Task: estimate the r2SCAN result for IrNiY2 (No. 38).
Answer: V/N 20.8 Å³ per atom

Q: What does r2SCAN give for TiNaSe4 (No. 14)?
A: The V/N is 24.9 Å³ per atom.
Experimentally, it has a volume of 23.86 Å³/atom (diffraction).

Q: What does r2SCAN give for SnCa4S5 (No. 139)?
A: The V/N is 23.5 Å³ per atom.

Q: What does r2SCAN+U give for Cu2CoAs2O8 (No. 2)?
A: The V/N is 11.9 Å³ per atom.

Task: estimate the r2SCAN+rVV10 result for C11H12Cl2 (No. 2).
Answer: V/N 9.8 Å³ per atom

Task: estimate the r2SCAN+U result for Mn2NiO4 (No. 1).
Answer: V/N 10.7 Å³ per atom
Measurements on Mn2NiO4 (Fd-3m) find a volume of 10.77 Å³/atom (diffraction).

Task: estimate the r2SCAN+rVV10 result for C2H7NaO4S2 (Pna21).
Answer: V/N 10.8 Å³ per atom
Experimentally, C2H7NaO4S2 (Pna21) has a volume of 11.29 Å³/atom (223 K, diffraction).

Q: What does r2SCAN give for CePtIn (P-62m)?
A: The V/N is 23.2 Å³ per atom.

Q: What does r2SCAN give for RuMnNbSi (No. 216)?
A: The V/N is 13.3 Å³ per atom.

Task: estimate the r2SCAN result for Rh12Y2Sb7 (No. 147).
Answer: V/N 18.2 Å³ per atom

Q: What does r2SCAN give for Ba8PtIn2 (C2/m)?
A: The V/N is 51.7 Å³ per atom.

Task: estimate the r2SCAN result for ZrLa2N2Te2 (No. 139).
Answer: V/N 23.0 Å³ per atom

Q: What does r2SCAN+rVV10 give for C12H12Br2CdN2 (No. 15)?
A: The V/N is 11.1 Å³ per atom.

Q: What does r2SCAN give for In2Ba3Si3 (No. 63)?
A: The V/N is 30.3 Å³ per atom.

Task: estimate the r2SCAN+U result for KGdCuO3 (C2/m).
Answer: V/N 14.4 Å³ per atom

Q: What does r2SCAN give for Yb2Pt2Pb (P4/mbm)?
A: The V/N is 22.1 Å³ per atom.